Simulation summary

| Formula | Symmetry | Case | Functional | Remark | Maximum zone-center phonon frequency (no LO-TO splitting) [cm-1] | measured |
|---|---|---|---|---|---|---|
| Li3Pb | Fm-3m, No. 225 | - | PET-OMAD-S (machine-learned potential) | without LO-TO splitting | 330 | - |
| GaInN2 | P-4m2, No. 115 | pressure: 1.5 GPa | GGA-PBEsol | without LO-TO splitting | 621 | - |
| InGaSe2 | P4/mmm, No. 123 | (001)-plane biaxial strain: +4.5% | PET-OMAD-S (machine-learned potential) | without LO-TO splitting | 186 | - |
| BaPb2Ti3O9 | Cmmm, No. 65 | - | SevenNet-0 (machine-learned potential) | without LO-TO splitting | 716 | - |
| SnPtS4 | P3m1, No. 156 | - | PBE+D3(BJ) | without LO-TO splitting | 352 | - |
| Sn3GeS4Se4 | P-3m1, No. 164 | - | PET-OMAD-S+D3(BJ) (machine-learned potential) | without LO-TO splitting | 343 | - |
| NaGa4 | I4/mmm, No. 139 | - | GGA-PBEsol | without LO-TO splitting | 250 | - |
| wurtzite GaAs | P63mc | - | r²SCAN | without LO-TO splitting | 271 | GaAs (P63mc): highest zone-centre phonon 267 cm⁻¹ (nanostructure, Raman scattering at room temperature) |
| Zn7S6Se | Imm2, No. 44 | - | Stillinger-Weber (force field) | without LO-TO splitting | 468 | - |
| WC-type MoN | P-6m2, No. 187 | - | r²SCAN | without LO-TO splitting | 502 | - |
| AlBNAs | R3m | on the lattice of AlBNP | PBE+D3(BJ) | without LO-TO splitting | 926 | - |
| SnGe3 | P-3m1 | +4.5% biaxial strain in the (0001) plane | GGA-PBEsol | without LO-TO splitting | 253 | - |
| γ-InSe | - | +1% uniaxial strain parallel to [0001] | PET-OMat-S+D3(BJ) (machine-learned potential) | without LO-TO splitting | 221 | unstrained InSe (gamma (layered), R3m): highest zone-centre phonon 227 cm⁻¹ (Raman) |
| tetradymite-type Sb2SeTe2 | R-3m, No. 166 | - | PBE+D3(BJ) | without LO-TO splitting | 179 | highest zone-centre phonon 168 cm⁻¹ (rhombohedral tetradymite-type, 300 K, polarised micro-Raman) |
| Cu3Au-type MnPt3 | - | pressure: 1.5 GPa | r²SCAN | without LO-TO splitting | 209 | - |
| Ga3NPAs | P3m1, No. 156 | - | PET-OMat-S (machine-learned potential) | without LO-TO splitting | 547 | - |
| MoTe2 | - | atomically thin sheet, +4% in-plane biaxial strain | Stillinger-Weber (force field) | without LO-TO splitting | 333 | - |
| α-Sn | Fd-3m | - | PBE+SOC | without LO-TO splitting | 181 | Sn (alpha-Sn, diamond structure, Fd-3m): highest zone-centre phonon 197 cm⁻¹ (film, Raman spectroscopy) |
| wurtzite BP | P63mc | -0.5% biaxial strain in the (0001) plane | LDA | without LO-TO splitting | 834 | unstrained BP (zinc blende, F-43m): highest zone-centre phonon 794 cm⁻¹ (300 K, Raman scattering) |
| CuBi | P63/mmc, No. 194 | - | PET-MAD-S 1.6 (machine-learned potential) | without LO-TO splitting | 180 | - |
| Si2N2O | Cmc21, No. 36 | - | MACE-MPA-0 (machine-learned potential) | without LO-TO splitting | 1030 | - |
| 2H-AlN | - | (0001)-plane biaxial strain: -0.8% | LDA | without LO-TO splitting | 739 | AlN (F-43m): highest zone-centre phonon 646 cm⁻¹ (film, infrared spectroscopic ellipsometry) |
| HfZrNb2O8 | C222, No. 21 | - | SevenNet-0 (machine-learned potential) | without LO-TO splitting | 658 | - |
| KLiHfN2 | P-4m2 | - | PET-OMat-S (machine-learned potential) | without LO-TO splitting | 600 | - |